Computed values

r2SCAN+D3(BJ) predicts that Cs2SiF6 (Fm-3m, No. 225) has a cell volume per atom of 19.1 Å³ per atom. As measured, it has a volume of 19.52 Å³/atom (diffraction). rVV10 gives WSn4S10 (P-3m1, No. 164) a cell volume per atom of 22.6 Å³ per atom.